Calculated properties

When Ga substituting for Si in NbSiC2 (space group P63mc) (1 in 8) is calculated with PBE, the density of electronic states g(E) within roughly 0.4 eV on either side of the Fermi level is 0.375 states/eV per atom.
When gold copper antimonide (AuCuSb2) (space group P-3m1, No. 164) is calculated with PET-OMat-S (machine-learned potential), the arithmetic mean of the Voigt and Reuss shear moduli is 18.40 GPa, the E_VRH is 51.15 GPa, the C11 is 101.8 GPa, the C12 is 69.94 GPa, the C13 is 56.75 GPa and the C33 is 126.0 GPa.
When a (100) film of Na3Sn (about 10 Å thick) is calculated with PBEsol, the vacuum work function is 2.96 eV.
When In2BAs3(11-20) (space group P3m1, No. 156) (6.0 Å thick) is calculated with MACE-MPA-0 (machine-learned potential), the E_surf is 0.13 J m⁻².
When Ge4TeSe3 (space group R3m, No. 160) is calculated with r²SCAN (remark: doubtful: it relaxed to a cell whose proportions differ from the given one's by over 8%), the cell volume per atom is 25.1 Å3/atom.
When the (11-20) surface of Ga2PBi (space group R3m) (4.2 Å film) is calculated with AM05, the electron affinity χ is 3.36 eV.
We ran r²SCAN on the neutral V_W defect in cubic Na2WO4 (56-atom simulation cell) and found that its calculated widest DOS gap near the Fermi level EF is 2.462 eV and its calculated ε(lowest unoccupied) − ε(highest occupied) is 2.462 eV.
We ran vdW-DF-C09 on GeSiO4(100) (space group P-421m, No. 113) (4.3 Å thick) (remark: doubtful: it includes the strain energy of another functional's geometry) and found that its E_surf is 1.44 J m⁻².
When GeSiC(11-20) (space group P3m1, No. 156) (8.3 Å thick) is calculated with PBE, the vacuum work function is 4.58 eV.
When titanium aluminum oxide (TiAlO3) (space group R3c, No. 161) is calculated with HSE03, the net spin moment is 0.20 μB per atom.
We ran PBEsol on the (100) surface of niobium titanium oxide (NbTiO4) (space group Cmmm, No. 65) (13.2 Å thick) and found that its average nearest-neighbour interatomic distance is 1.908 Å, its geometric slab thickness excluding atomic radii is 12.79 Å and its smallest interatomic separation is 1.812 Å.
We ran TPSS on In substituting for Ge (site 1 of 2) in HfZrGe2O8 (space group C2) (1 in 4) (remark: doubtful: it includes the strain energy of another functional's geometry) and found that its substitution energy is 3.07 eV.
We ran PBE on the (110) surface of rutile ZnF2 (space group P42/mnm) (6.8 Å film) and found that its calculated E_gap is 3.37 eV. When bulk ZnF2 (P42/mnm) is measured, the band gap is 7.0 eV.
We ran GFN1-xTB (tight binding) on Si and found that its cell volume per atom is 22.0 Å3/atom. Experiment gives Si (Fd-3m) a volume of 20.02 Å³/atom (300 K, diffraction).
When the neutral V_Ni defect in platinum palladium nickel silicide (PtPd3Ni2Si3) (space group Amm2, No. 38) (36-atom supercell, elemental reference states) is calculated with MACE-MPA-0 (machine-learned potential), the ΔEf is 1.15 eV.
When corundum V2O3 (space group R-3c) is calculated with PBEsol, the maximum atom-resolved spin moment is 1.018 μB. When V2O3 (R-3c) is measured, the ordered moment is 1.2 μB (for V).
We ran HSE06@PBE on the (11-20) surface of wurtzite AlN (space group P63mc) (9.4 Å film) and found that its calculated E_gap is 4.22 eV. Experiment gives bulk AlN (wurtzite, P63mc) a band gap of 6.02 eV (298 K).
When the Al_Hf defect (site 1 of 2) in hafnium tin oxide (Hf3SnO8) (space group Immm, No. 71) (1-in-6 replacement) is calculated with vdW-DF-cx, the substitution energy is 4.68 eV.
We ran r²SCAN on the (11-20) surface of GaAlNP (space group P3m1) (3.5 Å film) and found that its ionisation energy is 5.89 eV.
We ran HSE06@PBE on the neutral Sn_i defect in CsRbPb2Sn2O7 (space group P3, No. 143) (26-atom simulation cell) and found that its calculated widest DOS gap near the Fermi level EF is 1.667 eV and its calculated ε(lowest unoccupied) − ε(highest occupied) is 1.667 eV.
When Al4AsP2Sb (space group Cm, No. 8) is calculated with LAK (remark: doubtful), the electron effective mass m* is 0.37 m0.
When sodium lithium niobium oxide (NaLiNb2O6) (space group R3, No. 146) is calculated with PBEsol (remark: doubtful: it includes the strain energy of another functional's geometry), the formation enthalpy is -2.59 eV per atom.
We ran PBE on the Bi_Mg defect (site 1 of 2) in Mg2TiGeO6 (space group R3, No. 146) (1-in-8 replacement) and found that its calculated ε(lowest unoccupied) − ε(highest occupied) is 0.000 eV.
We ran PBE on monoclinic Nb6C5(110) (4.5 Å thick) and found that its E_surf is 2.76 J m⁻².